BiSbN2F2, sheet by r²SCAN+rVV10 -> E_vac − E_VBM 6.6 eV
MnZn5O6 (space group Cm) by MACE-MPA-0 (machine-learned potential) (remark: not the ground state) -> minimum optical phonon frequency ω_min at the Γ point (imaginary modes negative) 85.58 1/cm
Pb2Al (space group #139) by PET-OMat-S (machine-learned potential) -> bulk modulus B0 32 GPa
GeBiSb3Te7 (space group P3m1), +3% biaxial strain in the (0001) plane, other dimensions held by rev-vdW-DF2 -> strain energy Es 15.81 meV atom⁻¹, average of the two in-plane principal stresses (tension taken as positive) 2.487 GPa
MgV2O4 (space group #74), +1.5% shear, axes [100] and [001] by PBE -> theoretical Eg 0.0 eV
YNi4P2 (space group #136) by PBE -> unit cell dimension a 7.079 Å, length of lattice vector c 3.608 Å
YTi4Cu3O12 (space group #204), uniaxial strain ∥ [111]: +1.6%, transverse dimensions constant by PBEsol -> magnetization M 0.0 Bohr magnetons per atom
InGaO3 (space group #161), (11-20) biaxial strain, ε = +3% by PBE -> V/N 12 Å3/atom [experimental value: unstrained InGaO3 (P63/mmc): volume = 11.42 Å³/atom (diffraction)]
CdPbS2 (space group #160) by PBE -> theoretical minimum direct energy gap 1.908 eV
h-BN-type magnesium oxide by SCAN (remark: doubtful: it includes the strain energy of another functional's geometry) -> ΔE relative to the B1 phase 61.63 meV atom⁻¹
In3NSb2 (space group P3m1) by PBEsol -> formation energy per atom 0.3 eV per atom
CdHg2Te3 (space group #5), under uniaxial strain of +3% in the [100] direction by LDA -> strain energy Es 3.417 meV atom⁻¹, uniaxial normal stress (compression negative) 1.258 GPa